Calculated properties

TiO2-II in Pbcn by Buckingham (force field) → volume 10.0 Å³/atom; vs observed: TiO2 (P42/mnm): volume = 10.38 Å³/atom (diffraction)
AgAlCo₄Ta₂ in Cmmm by PBE → volume 13.4 Å³/atom
BiTeI in P3m1 by PBE+D4 → volume 37.0 Å³/atom
Ag₈Rb₂Te₃Se₃ in Pmm2 by MACE-MPA-0 (machine-learned potential) → volume 27.5 Å³/atom